Calculations on NaCuSb [P6₃/mmc, hexagonal] with r2SCAN yield a D_calc of 4.79 g/cm^3, a decomposition energy ΔE_d (compound minus competing phases) of 119 meV atom⁻¹, a crystal binding energy relative to isolated atoms of 2.69 eV/atom and a N(E_F) of 0.67 per eV per atom. With r2SCAN, we obtain for RbEuCu2Se4 [P4mm] a D_calc of 6.10 g/cm^3, a decomposition energy ΔE_d (compound minus competing phases) of 71 meV atom⁻¹, a crystal binding energy relative to isolated atoms of 3.55 eV/atom and a N(E_F) of 0.56 per eV per atom. With HSE06, we obtain for calcium nitride bromide (Ca₂NBr) [R-3m, rhombohedral] a calculated VBM–CBM gap of 3.5 eV. Calculations on LiVTcO₄ [Cm, monoclinic] with r²SCAN+U yield a formation energy per atom of -2.2 eV/atom. Calculations on SrLu2O4 [Fd-3m] with r2SCAN yield a formation energy per atom of -3.6 eV/atom. Calculations on BaAg₂TiS₄ [I-42m, tetragonal] with r2SCAN yield a net magnetic moment μ of 0.0 Bohr magnetons per atom. With r²SCAN+U, we obtain for NaUWO₆ [P2₁, monoclinic] a D_calc of 7.14 g/cm^3 and a decomposition energy ΔE_d (compound minus competing phases) of 25 meV atom⁻¹. Calculations on Cs₂ScGaBr₆ [Fm-3m, cubic] with r²SCAN+rVV10 yield a net magnetic moment μ of 0.0 Bohr magnetons per atom. Calculations on V₅RuGa₂ [P-4m2, tetragonal] with PBEsol yield a volume of 13 Å³ per atom. Calculations on FeVOF₆ [P2₁, monoclinic] with r²SCAN+rVV10 yield a calculated VBM–CBM gap of 3.1 eV. With HSE06, we obtain for K₂AgNbS₄ [I-4, tetragonal] a calculated minimum direct energy gap of 1.84 eV. Calculations on tetraphosphorus nonaoxide (P₄O₉) [R3m, rhombohedral] with r²SCAN+D4 yield a D_calc of 1.42 g/cm^3. Calculations on LiMnCrF6 [P42nm] with r2SCAN yield a largest local moment of 4.20 Bohr magnetons, a saturation magnetic polarisation J_s of 0.00 T and a lowest energy among non-FM spin configurations, referenced to FM of -3 meV per magnetic atom. Measurements on LiMnCrF6 (phase not stated) find a saturation moment per atom of 0.456 μB (4.2 K). Calculations on LiBaSrPt₃ [R3m, rhombohedral] with r²SCAN+rVV10 yield a D_calc of 11.13 g/cm^3, a decomposition energy ΔE_d (compound minus competing phases) of 43 meV atom⁻¹ and a N(E_F) of 0.62 per eV per atom. With PBE, we obtain for beta-LiAl [Fd-3m] a D_calc of 1.76 g/cm^3, a decomposition energy ΔE_d (compound minus competing phases) of -8 meV atom⁻¹, a crystal binding energy relative to isolated atoms of 2.70 eV/atom and a N(E_F) of 0.21 per eV per atom. Measurements on it find a density of 1.725 g/cm³ (δ, cubic). Calculations on Ca₂Co₂O₅ [Ima2, orthorhombic] with r²SCAN+U yield a magnitude of the spin polarisation of the Fermi-level density of states of 79 %. Calculations on Pb₂(BO₃)Br [P321, trigonal] with PBE yield a calculated VBM–CBM gap of 3.3 eV. In experiments on it, the band gap is 3.33 eV (UV absorption edge). Calculations on Li₃LaBi₂ [P-3m1, trigonal] with r2SCAN yield a net magnetic moment μ of 0.0 Bohr magnetons per atom. With r2SCAN, we obtain for Mn₂Co₂RhAs [P-3m1, trigonal] a formation energy per atom of -0.3 eV/atom. With r²SCAN+rVV10, we obtain for Li₂CrTi₂OF₁₄ [I4₁/a, tetragonal] a D_calc of 2.96 g/cm^3 and a crystal binding energy relative to isolated atoms of 4.72 eV/atom. Calculations on CeNi2Al [P63/mmc] with r2SCAN yield a formation energy per atom of -0.5 eV/atom. Calculations on iron(IV) fluoride (FeF₄) [P2₁2₁2, orthorhombic] with r²SCAN+U yield a net magnetic moment μ of 0.0 Bohr magnetons per atom. With r2SCAN, we obtain for GdScTa₂B₆ [Amm2, orthorhombic] an incompressibility of 200 GPa. With r²SCAN+rVV10, we obtain for Tl₂CuSbSe₃ [P2₁3, cubic] an incompressibility of 34 GPa.